Simulation summary

[optB88-vdW] rhombohedral KNbO3 [R3m]: min. optical phonon freq. at Γ (imag. as negative) = 180.2 cm⁻¹
[PET-OMAD-S (machine-learned potential)] ordered Ga₀.₅Al₀.₅Sb [P4̄m2, no. 115], -3% biaxial strain in the (001) plane: min. optical phonon freq. at Γ (imag. as negative) = 54.41 cm⁻¹
[DFT-PBEsol] ordered PtRuGe₀.₅Si₁.₅ [Pm, no. 6]: theoretical band gap = 0.00 eV
[DFT-PBE] Nb3B4 [Immm]: lattice parameter a = 3.148 Å, lattice parameter b = 3.307 Å, unit-cell parameter c = 14.12 Å, density = 7.276 g cm⁻³, mean distance to the closest neighbouring atom = 2.074 Å, minimum first-shell distance around Nb = 2.374 Å; vs measured: a = 3.137, b = 3.305, c = 14.82 Å (diffraction, on the paper's own axes), density 7.333 g/cm³ (D7b, orthorhombic, calculated from the unit cell)
[DFT-PBE] Ga5As3Sb2 [R3m], at 2 GPa: lattice parameter a = 4.151 Å, unit-cell parameter c = 50.89 Å, density = 5.358 g cm⁻³, mean distance to the closest neighbouring atom = 2.499 Å, minimum first-shell distance around As = 2.457 Å, distance from As to its farthest first-shell neighbor = 2.517 Å
[rev-vdW-DF2] ScGe₂BiSe₅ [P3m1, no. 156], +2% biaxial strain in the (0001) plane (remark: doubtful): average DOS within approximately ±0.2 eV of the Fermi level = 0.185 states/eV per atom
[DFT-PBEsol] Ca₃PCl₃ [Pm3̄m, no. 221], +2.4% shear strain between [110] and [001]: min. optical phonon freq. at Γ (imag. as negative) = 65.62 cm⁻¹, relative permittivity ε_r (electronic contribution, averaged over directions) = 4.636, orientationally averaged refractive index in the long-wavelength limit = 2.153
[PET-OMat-S (machine-learned potential)] CSi₇ [Cm, no. 8], +1.5% biaxial strain in the (001) plane: ΔE vs. the undeformed cell = 4.980 meV per atom, average in-plane stress (tensile positive) = 2.977 GPa
[rev-vdW-DF2] SnReSe₄ [P2/m, no. 10], at 1 GPa: average DOS within approximately ±0.2 eV of the Fermi level = 0.640 states/eV per atom, largest local spin magnetic moment μ_spin = 0.000 μB
[DFT-PBEsol] Sc₅InN₆ [P3̄m1, no. 164]: min. optical phonon freq. at Γ (imag. as negative) = 91.49 cm⁻¹
[SevenNet-0 (machine-learned potential)] Pt₂Co₃Ge₂Si₃ [P3m1, no. 156]: mean atomic volume = 15.3 A^3/atom
[PBE+U] TmNiO₃ [Pnma, no. 62]: lattice parameter a = 5.614 Å, lattice parameter b = 7.379 Å, unit-cell parameter c = 5.151 Å